Calculated properties

## cubic Li₂Zn₃Te₄ (space group P4̄3m, No. 215)
PBEsol results
cell parameter a: 6.161 Å
mass density: 5.114 g/cm^3
⟨d_NN⟩: 2.663 Å
smallest first-neighbour distance of tellurium: 2.652 Å
maximum first-shell Te–neighbour separation r_max: 2.684 Å

## Fe5Ni (space group Cmmm), -0.5% uniaxial strain along [100]
PBEsol results
cell parameter a: 2.798 Å
b-axis lattice constant: 3.929 Å
lattice parameter c: 11.81 Å
mass density: 8.639 g/cm^3
⟨d_NN⟩: 2.410 Å
smallest first-neighbour distance of nickel: 2.408 Å

## orthorhombic PbSi₃CGe₃ (space group Pmm2, No. 25), +2% (100) biaxial strain
PBEsol results
cell parameter a: 3.565 Å
b-axis lattice constant: 8.144 Å
lattice parameter c: 5.505 Å
mass density: 5.417 g/cm^3
⟨d_NN⟩: 2.243 Å
smallest first-neighbour distance of carbon: 1.958 Å

## delta2-molybdenum mononitride
PBEsol results
cell parameter a: 2.833 Å
lattice parameter c: 5.640 Å
mass density: 9.317 g/cm^3
⟨d_NN⟩: 2.159 Å
smallest first-neighbour distance of molybdenum: 2.159 Å
maximum first-shell Mo–neighbour separation r_max: 2.159 Å
experiment: MoN (hexagonal): density 9.18 g/cm³ (theoretical (full) density)

## tetragonal CuAlGeSe₄ (space group I4̄, No. 82)
PBEsol results
cell parameter a: 5.465 Å
lattice parameter c: 10.65 Å
mass density: 5.003 g/cm^3
⟨d_NN⟩: 2.403 Å
smallest first-neighbour distance of germanium: 2.400 Å
maximum first-shell Ge–neighbour separation r_max: 2.400 Å
experiment: a = 5.565, c = 10.682 Å (295 K, powder X-ray diffraction); CuAlGeSe4 (tetragonal): density 4.75 g/cm³ (experimental density)

## monoclinic ordered MoSe₀.₇₅Te₁.₂₅ (space group Pm, No. 6), uniaxial strain ε = +2% along [010]
rVV10 results
cell parameter a: 6.242 Å
b-axis lattice constant: 3.534 Å
lattice parameter c: 13.53 Å
mass density: 7.005 g/cm^3
⟨d_NN⟩: 2.701 Å
smallest first-neighbour distance of tellurium: 2.738 Å

## marcasite-type cobalt diantimonide
PBEsol results
cell parameter a: 5.554 Å
b-axis lattice constant: 6.334 Å
lattice parameter c: 3.346 Å
mass density: 8.534 g/cm^3
⟨d_NN⟩: 2.519 Å
experiment: CoSb2 (P21/c): density 8.34 g/cm³ (300 K)

## orthorhombic ordered Sn₀.₅₆₂₅Si₀.₄₃₇₅ (space group Cmm2, No. 35)
PBEsol results
cell parameter a: 8.540 Å
b-axis lattice constant: 8.542 Å
lattice parameter c: 12.13 Å
mass density: 4.749 g/cm^3
⟨d_NN⟩: 2.561 Å
smallest first-neighbour distance of tin: 2.581 Å

## orthorhombic LiPbAlBi₂ (space group Pmmm, No. 47), +3.6% (001) biaxial strain
LDA results
cell parameter a: 3.556 Å
b-axis lattice constant: 4.843 Å
lattice parameter c: 8.957 Å
mass density: 7.096 g/cm^3
⟨d_NN⟩: 2.876 Å
smallest first-neighbour distance of lead: 3.004 Å

## beta-bismuth monoiodide, +0.5% (100) biaxial strain
r²SCAN+D3(BJ) results
cell parameter a: 14.77 Å
b-axis lattice constant: 4.400 Å
lattice parameter c: 10.66 Å
mass density: 6.789 g/cm^3
⟨d_NN⟩: 3.084 Å
smallest first-neighbour distance of iodine: 3.113 Å
experiment: BiI (C2/m): a = 14.386, b = 4.43, c = 10.493 Å (on the paper's own axes)

## orthorhombic Re₃Co₅ (space group Pmm2, No. 25)
PBEsol results
cell parameter a: 2.609 Å
b-axis lattice constant: 4.131 Å
lattice parameter c: 8.911 Å
mass density: 14.75 g/cm^3
⟨d_NN⟩: 2.490 Å
smallest first-neighbour distance of rhenium: 2.504 Å

## BaMn2Sb2 (space group I4/mmm), +1.2% uniaxial strain along [110]
PBEsol results
remark: not the ground state
cell parameter a: 4.466 Å
lattice parameter c: 12.43 Å
mass density: 6.575 g/cm^3
⟨d_NN⟩: 2.831 Å
smallest first-neighbour distance of manganese: 2.649 Å
maximum first-shell Mn–neighbour separation r_max: 2.649 Å
experiment: unstrained BaMn2Sb2 (tetragonal ThCr2Si2-type, I4/mmm): a = 4.397, c = 14.33 Å (single crystal, 300 K, single-crystal XRD)

## triclinic Co₂Zn₃O₅ (space group P1̄, No. 2)
PBE+U results
cell parameter a: 4.327 Å
b-axis lattice constant: 5.274 Å
lattice parameter c: 5.283 Å

## TaSiC2 (space group P3m1)
PBE results
cell parameter a: 3.221 Å
lattice parameter c: 16.57 Å
mass density: 7.798 g/cm^3
⟨d_NN⟩: 1.969 Å
smallest first-neighbour distance of tantalum: 2.046 Å
maximum first-shell Ta–neighbour separation r_max: 2.168 Å

## ZrOHCl (space group Pmm2)
PBE results
cell parameter a: 3.088 Å
b-axis lattice constant: 3.326 Å
lattice parameter c: 5.577 Å
mass density: 4.165 g/cm^3
⟨d_NN⟩: 1.701 Å

## orthorhombic Pb₂TiSnO₆ (space group Pmm2, No. 25)
PBEsol results
cell parameter a: 3.998 Å
b-axis lattice constant: 7.935 Å
lattice parameter c: 4.146 Å
mass density: 8.548 g/cm^3
⟨d_NN⟩: 2.048 Å
smallest first-neighbour distance of lead: 2.500 Å

## trigonal Hf₂Ti₂AlN₃ (space group P3̄m1, No. 164), at p = 4 GPa
PBEsol results
cell parameter a: 3.055 Å
lattice parameter c: 23.82 Å
mass density: 8.996 g/cm^3
⟨d_NN⟩: 2.225 Å
smallest first-neighbour distance of titanium: 2.071 Å
maximum first-shell Ti–neighbour separation r_max: 2.141 Å

## hexagonal TmCrSi₃ (space group P6₃/mmc, No. 194)
PBE results
cell parameter a: 5.823 Å
lattice parameter c: 5.515 Å

## orthorhombic ordered GaP₀.₅As₀.₅ (space group Pmn2₁, No. 31), +1% (001) biaxial strain
PBEsol results
cell parameter a: 3.964 Å
b-axis lattice constant: 7.931 Å
lattice parameter c: 5.483 Å
mass density: 4.726 g/cm^3
⟨d_NN⟩: 2.383 Å
smallest first-neighbour distance of arsenic: 2.439 Å

## Re2AgGa (space group P4/mmm), at 2 GPa
r2SCAN results
cell parameter a: 2.981 Å
lattice parameter c: 6.666 Å
mass density: 15.42 g/cm^3
⟨d_NN⟩: 2.629 Å
smallest first-neighbour distance of gallium: 2.565 Å
maximum first-shell Ga–neighbour separation r_max: 2.565 Å

## Mo (space group Im-3m), at 3 GPa
r2SCAN results
cell parameter a: 3.142 Å
mass density: 10.27 g/cm^3
⟨d_NN⟩: 2.721 Å
smallest first-neighbour distance of molybdenum: 2.721 Å
maximum first-shell Mo–neighbour separation r_max: 2.721 Å
volumetric change: -1.067 %
experiment: Mo (Im-3m) at ambient pressure: a = 3.15 Å, density 10.22 g/cm³ (at STP)

## β-chromium phosphate, -3% (001) biaxial strain
r2SCAN results
remark: not the ground state
cell parameter a: 5.014 Å
b-axis lattice constant: 7.542 Å
lattice parameter c: 6.310 Å
mass density: 4.091 g/cm^3
⟨d_NN⟩: 1.590 Å
smallest first-neighbour distance of phosphorus: 1.499 Å
experiment: CrPO4 (Cmcm): a = 5.165, b = 7.75, c = 6.131 Å (on the paper's own axes)

## trigonal Hf₃Se₅Te (space group P3m1, No. 156)
r²SCAN+D3(BJ) results
cell parameter a: 3.776 Å
lattice parameter c: 18.93 Å
mass density: 7.518 g/cm^3
⟨d_NN⟩: 2.685 Å

## monoclinic ordered In₀.₅Ga₀.₅Sb (space group Cm, No. 8)
LDA results
cell parameter a: 14.73 Å
b-axis lattice constant: 4.430 Å
lattice parameter c: 12.52 Å
mass density: 5.780 g/cm^3
⟨d_NN⟩: 2.670 Å